[DFT-HSE06] MgHgS2 in R3m: calculated direct band gap = 1.69 eV, calculated energy gap including spin-orbit interaction = 1.68 eV, calculated lowest direct energy gap with spin–orbit effects = 1.68 eV
[DFT-HSE06] Rb3CdNp2O9 in P-3m1, No. 164: calculated direct band gap = 2.60 eV
[DFT-HSE06] SrLaAlS4 in P21/m, No. 11: calculated direct band gap = 2.92 eV, calculated energy gap including spin-orbit interaction = 2.63 eV
[r2SCAN+rVV10] Cs2BeBr4 in Pnma, No. 62: calculated direct band gap = 5.34 eV
[DFT-HSE06] SrZnO2 in Pna21, No. 33: calculated direct band gap = 3.63 eV, calculated energy gap including spin-orbit interaction = 3.63 eV [experiment: SrZnO2 (Pnma): band gap = 3.95 eV (nanostructure, optical absorption edge)]
[r2SCAN+U+rVV10] Zn2CoCl6 in C2/c, No. 15: calculated direct band gap = 3.65 eV
[DFT-HSE06] BaCa2MnSe4 in Cmcm, No. 63: calculated direct band gap = 2.72 eV
[r2SCAN+rVV10] CmTeCl in P4/nmm, No. 129: calculated direct band gap = 0.55 eV